DFT results

ordered Na0.5Li0.5H in P4/mmm, #123, -1% biaxial strain in the (001) plane
functional: PBE+D3(BJ)
hole effective mass m_h* harmonically averaged over directions: 0.651 m_e
strain energy: 0.574 meV/atom
⟨σ_∥⟩ (tension positive): -0.816 GPa

Mo2S3Te in P3m1
functional: PBE+D3(BJ)
unit-cell parameter a: 3.228 Å
lattice parameter c: 12.44 Å
density: 6.149 g/cm^3
mean nearest-neighbour (NN) spacing: 2.457 Å

ordered Hg0.5Zn0.5Se in P3m1, #156
functional: PBEsol
enthalpy of formation: -0.40 eV/atom

hcp Re in P6_3/mmc, #194, -0.75% biaxial strain in the (0001) plane
functional: LDA
remark: doubtful
average band velocity magnitude at E_F: 5.597 10⁵ m/s

Ge2ZrNbO6 in Pmm2, #25
functional: LDA
remark: doubtful: it includes the strain energy of another functional's geometry
enthalpy of formation: -2.38 eV/atom

Mg2CdZnTe4 in P3m1, P3m1 order with 10% unlike pairs
functional: LDA
remark: doubtful: the cell isn't fully relaxed
theoretical bandgap: 1.20 eV

cubic PbHfO3 in Pm-3m, #221
functional: TPSS
V/N: 14.1 Å³/atom
expt.: PbHfO3 (Pbam): volume 14.10 Å³/atom (100 K, diffraction)

Pb2TiSnO6 in P4/mmm, #123
functional: WC
theoretical smallest direct gap: 1.844 eV

CdGeCl6, freestanding sheet
functional: LDA
CBM depth below vacuum: 5.10 eV

L12 MnNi3 in Pm-3m, #221
functional: PBE
V/N: 11.3 Å³/atom
expt.: volume 11.60 Å³/atom (diffraction)

LiIn5Se8 in F-43m, #216
functional: PET-OMAD-S (machine-learned potential)
enthalpy of formation: -0.59 eV/atom

PbCaHfSnO6 in F-43m, #216
functional: LAK
remark: doubtful: it includes the strain energy of another functional's geometry
enthalpy of formation: -2.68 eV/atom